Computed values

crystal	space group	system	measured	theory	theoretical band gap [eV]
β-Ga2O3	-	+4.5% uniaxial strain along [100]	unstrained Ga2O3 (C2/m): band gap 4.8 eV	HSE06@PBE	3.8
W2Re2Se7Te	Pm	-	-	r²SCAN+D3(BJ)	0.0
MoSSe	P6_3mc, #186	-	MoSSe (P3m1): optical gap 1.68 eV (film, 1 layer, photoluminescence)	PBE0@PBE	1.8
Pb2TiSnO6	Pmm2, #25	-0.5% biaxial strain in the (001) plane	-	B3LYP	3.5
In4PAs3	Pc	-	-	PBE0	1.3
cubic LaAlO3	Pm-3m, #221	+3% uniaxial strain along [110], other dimensions held	unstrained LaAlO3 (perovskite, R-3c): band gap 5.6 eV	HSE06@PBE	4.9
calcite-type GaBO3	R-3c, #167	+2.4% biaxial strain in the (0001) plane, other dimensions held	-	r2SCAN meta-GGA	4.3
AgCd2GaO4	P2/m	-	-	DFT (PBEsol)	0.0
Pb2HfTiO6	P4/mmm, #123	-	-	HSE06 hybrid DFT	2.9
Ti3V2S2Se8	P3m1, #156	on the lattice of Zr3V2S2Se8	-	r2SCAN meta-GGA	0.0
monoclinic CoSb2	-	+2.4% uniaxial strain along [100]	unstrained CoSb2 (P21/c): band gap 0.17 eV (thermal gap)	r2SCAN meta-GGA	0.0
cubic CsGeI3	Pm-3m, #221	-	CsGeI3 (R3m): band gap 1.6 eV	HSE06@PBE	1.2